LaNiO3 (space group Pm-3m) | r2SCAN+U | volume 11 Å³/atom; vs expt.: LaNiO3 (R-3c): volume 11.30 Å³/atom (diffraction)
La2MgAlO6 (space group R-3, no. 148) | DFT (r2SCAN) | Curie temperature 155 K | mean field temperature 195 K | Curie Weiss temperature 195 K | magnon bandwidth 840 meV